SnGe3Te4 (space group Cm, #8), -0.5% biaxial strain parallel to (001) by MS2 => theoretical lowest direct band-gap energy E_dir 0.548 eV
rutile germanium dioxide (space group P42/mnm, #136), -3.6% [001] uniaxial strain, lateral dimensions fixed by GGA-PBEsol => ε(0) 13.1 [measured: unstrained GeO2 (P42/mnm): static permittivity 14.5 (single crystal, in the basal plane, infrared reflectance)]
Ni3Sn3Sb (space group Cm, #8), +0.5% biaxial strain parallel to (100) by GGA-PBE => volume per atom 18.5 Å^3/atom
WHfTe4, sheet, +1.5% biaxial strain in its plane by HSEsol => theoretical bandgap energy 0.00 eV
Hf3VO8 (space group P-4m2, #115) by PET-OMat-S (machine-learned potential) => lowest q = 0 optical phonon frequency ν_opt (minus sign if imaginary) -82.37 cm-1
MoW3Se8, two-dimensional (2D) nanosheet by LAK => electron affinity χ 3.79 eV
La2ScAlO6 (space group I4/m), -0.8% biaxial strain in the (001) plane by GGA-PBEsol => orientationally averaged effective hole mass (harmonic average) 1.005 m_0, E_strain 1.754 meV atom⁻¹, mean in-plane stress σ_∥ (positive = tensile) -2.711 GPa
Ba2PbSnO6 (space group P4/mmm, #123) by SevenNet-l3i5 (machine-learned potential) => lowest q = 0 optical phonon frequency ν_opt (minus sign if imaginary) 70.46 cm-1
SiC (space group P-6m2) by GGA-PBEsol => electronic density of states near the Fermi level (within about 0.2 eV) 0.284 states/eV per atom, Fermi-surface average of v_F 10.82 10⁵ m/s, total energy with respect to the Imm2 structure 575.8 meV atom⁻¹
Si3Ge7 (space group Cm, #8) by GFN1-xTB (tight binding) => lowest q = 0 optical phonon frequency ν_opt (minus sign if imaginary) 61.90 cm-1
BiSc2InN4 (space group P4/mmm, #123) by r²SCAN (remark: doubtful: it includes the strain energy of another functional's geometry) => heat of formation -0.71 eV atom⁻¹
ScMg2TaO6 (space group Fm-3m) by GGA-PBE => average electron effective mass 0.27 m_0
MnFePtCo (space group P4mm, #99) by MACE-MPA-0 (machine-learned potential) (remark: without LO-TO splitting) => highest optical phonon frequency at Γ 253 cm-1
TaMoSe4 (space group P-3m1, #164) by rev-vdW-DF2 (remark: doubtful: it includes the strain energy of another functional's geometry) => heat of formation -0.71 eV atom⁻¹
BiYO3 (space group Pmm2, #25) by PBE+D3(BJ) => orientationally averaged effective hole mass (harmonic average) 1.184 m_0
CoZn5O6 (space group P3m1) by LAK (remark: doubtful: it includes the strain energy of another functional's geometry) => heat of formation -1.71 eV atom⁻¹
Zn3SeTe2 (space group I-4m2, #119), under uniaxial strain of -1.2% in the [001] direction by GGA-PBEsol => lowest q = 0 optical phonon frequency ν_opt (minus sign if imaginary) 50.63 cm-1
Ge2SnTiO6 (space group P4mm, #99) by MACE-MPA-0 (machine-learned potential) => volume per atom 13.9 Å^3/atom
SnSSe, two-dimensional (2D) nanosheet, lattice fixed to that of WSSe by GGA-PBEsol (remark: doubtful) => vacuum work function 4.99 eV
cubic barium titanate (space group Pm-3m, #221), under uniaxial strain of -1.2% in the [111] direction by rigid-ion Morse (force field) => E_strain 1.806 meV atom⁻¹, uniaxial stress (+ tensile, − compressive) -3.771 GPa
Sr2Mn7F18 (space group P-1, #2) by r²SCAN => largest single-site spin moment (m_max) 4.620 Bohr magnetons
PdAuSn8 (space group C222, #21) by r²SCAN => volume per atom 24.7 Å^3/atom
rock-salt indium nitride (space group Fm-3m, #225), strained +2.25% in shear between [110] and [001] by GGA-PBEsol => average nearest-neighbor distance 2.320 Å, minimum first-shell distance around N 2.320 Å, longest N–neighbour distance in the first coordination sphere 2.320 Å
zinc aluminum selenide (ZnAl2Se4), two-dimensional (2D) nanosheet, lattice fixed to that of ZnAl2S4 by GGA-PBEsol => electronic density of states near the Fermi level (within about 0.2 eV) 0.191 states/eV per atom
TiVC2 (space group R-3m, #166) by r²SCAN => volume per atom 9.5 Å^3/atom
WCo2 (space group Fd-3m, #227) by GGA-PBEsol => heat of formation -0.03 eV atom⁻¹
AuBiSSe (space group R3m, #160) by GGA-PBEsol => heat of formation -0.12 eV atom⁻¹
WTe2, sheet, +1.6% uniaxial strain in its plane, at right angles to a shortest lattice vector by HSE06@PBE => electron affinity χ 3.22 eV
In3Sc2AlN6 (space group P31m, #157) by PET-OMat-S (machine-learned potential) => G_Hill 57.18 GPa, VRH-averaged elastic modulus E 150.5 GPa, elastic stiffness c11 222.8 GPa, elastic stiffness c12 110.6 GPa, elastic stiffness c13 90.01 GPa, elastic stiffness c33 204.9 GPa
AgCu2Sn (space group Pm) by revPBE+D3(BJ) (remark: doubtful: it includes the strain energy of another functional's geometry) => heat of formation 0.03 eV atom⁻¹
Sc4AlN5 (space group I4/mmm, #139), at a pressure of 2.5 GPa by CHGNet 0.3.0 (machine-learned potential) => volume per atom 10.8 Å^3/atom
AlSbP2F2 (space group P2/m, #10) by GGA-PBEsol => density ρ 3.678 g cm⁻³, average nearest-neighbor distance 2.050 Å, lattice parameter along the a axis 5.018 Å, unit-cell edge length b 4.116 Å, unit-cell parameter c 5.614 Å, conventional-cell β 104.5 °